When rock-salt PbTe (+1.2% uniaxial strain along [001]) is calculated with DFT-LDA (remark: without LO-TO splitting), the maximum zone-center phonon frequency (no LO-TO splitting) is 47 cm⁻¹. In experiments on unstrained PbTe (Fm-3m), the highest zone-centre phonon is 31.7 cm⁻¹ (a transverse optical mode, at 300 K).

When beta-GaS (P63/mmc) is calculated with PET-MAD-S 1.6+D3(BJ) (machine-learned potential) (remark: without LO-TO splitting), the maximum zone-center phonon frequency (no LO-TO splitting) is 366 cm⁻¹. Experiment gives GaS (P63/mmc) a highest zone-centre phonon of 360.7 cm⁻¹ (β, 298 K, A1g mode, Raman).